Within r2SCAN, the (10-1) surface plane of Y₂HfN₃ (yttrium hafnium nitride) (C2/m, monoclinic) is found to have a surface energy of 1.31 J/m2.
MgGe4S2 (P2/m) was studied in HSE06+D3, where its net magnetic moment equals 0.00 μB/atom.
Within r2SCAN, Fe8Co3Ga (P4/mmm) is found to have a formation energy of -0.13 eV/atom.
TiNi₄H (titanium nickel hydride) (P4/m, tetragonal) was studied in r2SCAN, where its calculated band gap equals 0.00 eV.
Within Meep, on r²SCAN with the gap of HSE06, Ti₃ReO₈ (titanium rhenium oxide) (P2/m, monoclinic) (gap: HSE06, wavelength: 248, period: 100, width: 30, height: 150) is found to have a wire-grid extinction ratio at 248 nm of 42.5 dB and a wire-grid transmittance at 248 nm of 37 %.
Cu₄MgLi₇Ge₃Si (P-42m, tetragonal) was studied in r²SCAN+rVV10, where its bulk modulus equals 73 GPa.
VO₂F (Pmna, orthorhombic) was studied in r2SCAN, where its net magnetic moment equals 0.00 μB/atom.
K₂In₂BiAs (potassium indium bismuth arsenide) (P4mm, tetragonal) was studied in r²SCAN+rVV10, where its width of the hyperbolic range of photon energy equals 0.33 eV, its chroma C* equals 4, its lightness L* equals 72, its redness a* equals -3, its yellowness b* equals 3 and its least plasma energy over polarisations equals 1.04 eV.
The (100) surface plane of AlHf₂TaO₈ (aluminum hafnium tantalum oxide) (I-42m, tetragonal) was studied in PBEsol, where its surface energy equals 1.44 J/m2.
NbWReS₆ (niobium tungsten rhenium sulfide) (P1, triclinic) was studied in HSE06+D3, where its net magnetic moment equals 0.00 μB/atom.
Within HSE06, MgSi₄C₄ (P6₃/mmc, hexagonal) is found to have a volume of 10.8 Å³/atom.
LuCuO₃ (lutetium copper oxide) (P-1, triclinic) was studied in r²SCAN+U+rVV10, where its calculated band gap equals 0.37 eV.
Within r2SCAN, NaHo₂Te₃ (sodium holmium telluride) (P3m1, trigonal) is found to have a shear modulus of 22 GPa and a Young's modulus of 56 GPa.
Tl₂MgSe₂ (thallium magnesium selenide) (R-3m, rhombohedral) was studied in rev-vdW-DF2, where its net magnetic moment equals 0.00 μB/atom.
WFe₇Al₁₂Si₁₀ (tungsten iron aluminum silicide) (R3, rhombohedral) was studied in HSE06, where its calculated band gap equals 0.00 eV.
GeSO₄ (Pnma, orthorhombic) was studied in HSE06, where its calculated least direct gap equals 6.11 eV and its calculated band gap with spin-orbit coupling equals 6.03 eV.
ScInS2 (R-3m) was studied in HSE06, where its calculated band gap equals 0.83 eV.
AgInS₂ (silver indium sulfide) (P3m1, trigonal) was studied in r2SCAN, where its bulk modulus equals 71 GPa. In experiments on AgInS2 (chalcopyrite, I-42d), the bulk modulus is 54.1 GPa.
Pb₈MnTi₇O₂₄ (lead manganese titanium oxide) (P4mm, tetragonal) was studied in r2SCAN, where its density equals 7.84 g/cm³, its energy above competing phases equals 18 meV/atom and its cohesive energy equals 5.60 eV/atom.
K₆XeO₈ (P-1, triclinic) was studied in r²SCAN with independent particles and G0W0's gap, at long wavelengths, where its long-wave birefringence by independent particles equals 0.043 and its long-wave refractive index by independent particles equals 1.58.
Pd₃PtZn₄ intermetallic (I4/mmm, tetragonal) (spin-orbit: if heavy) was studied in the Boltzmann equation for a metal (on r²SCAN's electron-phonon coupling, with PBEsol's spin-orbit correction), where its phonon-limited resistivity at 300 K in r2SCAN, with any correction for spin-orbit coupling equals 4.52 μΩ cm, its phonon-limited resistivity at 300 K along the best direction in r2SCAN, with any correction for spin-orbit coupling equals 3.13 μΩ cm, its ratio of the highest to the lowest resistivity by direction in r2SCAN, with any correction for spin-orbit coupling equals 1.86, its mean free path of electrons at 300 K in r2SCAN, with any correction for spin-orbit coupling equals 30.1 nm, its Drude lifetime of the electrons at 300 K in r2SCAN, with any correction for spin-orbit coupling equals 23.8 fs and its resistivity at 300 K of a square wire 8 nm wide in r2SCAN, with any correction for spin-orbit coupling equals 12.9 μΩ cm.
Within PBEsol, VRu₃ intermetallic (Pm-3m, cubic) is found to have a formation energy of -0.07 eV/atom.
Within r2SCAN, LiIr₂Ga₂Sn intermetallic (P6₃/mmc, hexagonal) is found to have a calculated band gap of 0.00 eV.
Within r²SCAN with the coupling to phonons, La4Sb3 (I4/mmm) is found to have a Sommerfeld coefficient γ in r2SCAN of 18.85 mJ/(mol K²).
Within r²SCAN+rVV10, Be₃PoTe₂ (P3m1, trigonal) is found to have a mean linear thermal expansion at 300 K in the full quasi-harmonic approximation by r2SCAN of 8.3 10⁻⁶/K and a share of the positive part of the expansion at 300 K that modes with a negative Grüneisen parameter cancel, by r2SCAN of 1 %.
WO₂ (tungsten oxide) (Pbcn, orthorhombic) was studied in Boltzmann equation in r²SCAN (remark: without scattering by electrons), where its ratio of the best direction's lattice thermal conductivity to the worst's at 300 K by the Boltzmann equation in r2SCAN equals 1.09, its lattice thermal conductivity in its worst direction at 300 K by the Boltzmann equation in r2SCAN equals 19.17 W/(m K) and its mean lattice thermal conductivity in r2SCAN at 300 K equals 20.1 W/(m K).
Within r2SCAN, Na₂Zn₉Al₈ intermetallic (P6₃/mmc, hexagonal) is found to have a formation energy of -0.01 eV/atom.
Within Boltzmann equation in r²SCAN+rVV10, CrSiS₃ (P-1, triclinic) is found to have a share of the lattice thermal conductivity that is tunnelling between modes at 300 K by the Boltzmann equation in r2SCAN of 11.44 % and a mean width of the phonons, as a share of their frequency, at 300 K by the Boltzmann equation in r2SCAN of 2.83 %.
Within r²SCAN, from the Fermi surface, Tm₁₉S₂₄ (thulium sulfide) (C2/m, monoclinic) is found to have a mean plasma frequency of 2.58 eV.
Within r²SCAN, harmonic, CO₂ phase V is found to have a lowest optical phonon at Γ (negative if imaginary) by r2SCAN of 359 cm⁻¹, a highest phonon at Γ without the LO shift by r2SCAN of 1111 cm⁻¹, a lowest phonon among the waves that double the cell (negative if imaginary) by r2SCAN of 175 cm⁻¹, a most imaginary phonon (negative, or 0 if there is none) by r2SCAN of 0 cm⁻¹, a top of the phonon spectrum by r2SCAN of 1279 cm⁻¹ and a mean phonon frequency by r2SCAN of 739 cm⁻¹. As measured, CO2 (alpha-CO2 (cubic), Pa-3) has a highest zone-centre phonon of 2344 cm⁻¹ (film, 65 K, infrared transmission spectroscopy).
BiSbSe4 (Cm) was studied in HSE06, where its calculated band gap equals 1.19 eV.
Within r²SCAN+rVV10, ordered Rb₂Te₁.₅S₁.₅(10-1) surface (P1, triclinic) is found to have a surface energy of 0.30 J/m2.